DFT results

Task: estimate the r²SCAN result for NaAu3MnTe4 (P-43m).
Answer: volume 30.2 Å³ per atom

Task: estimate the HSE result for PtAg3 (Pm-3m).
Answer: volume 16.8 Å³ per atom

Q: What does r²SCAN give for Ti6MoCu (Cmmm)?
A: The volume is 16.1 Å³ per atom.

Task: estimate the rev-vdW-DF2 result for MgO (Fm-3m).
Answer: volume 9.4 Å³ per atom
Experimentally, it has a volume of 9.31 Å³/atom (296 K, diffraction).

Q: What does rVV10 give for VSn4S10 (P-3m1)?
A: The volume is 22.5 Å³ per atom.

Q: What does r²SCAN give for stannite Cu2HgSnSe4 ((001) biaxial strain, ε = -1%)?
A: The volume is 24.5 Å³ per atom.
When unstrained Cu2HgSnSe4 (I-42m) is measured, the volume is 24.25 Å³/atom (diffraction).

Q: What does r²SCAN+SOC give for Sc4CdCu2Zn (R-3m)?
A: The volume is 18.6 Å³ per atom.

Task: estimate the rVV10 result for 6R-TaSe2 (R3m) (at 4.5 GPa).
Answer: volume 21.1 Å³ per atom
Experiment gives TaSe2 (P63/mmc) at ambient pressure a volume of 21.58 Å³/atom (diffraction).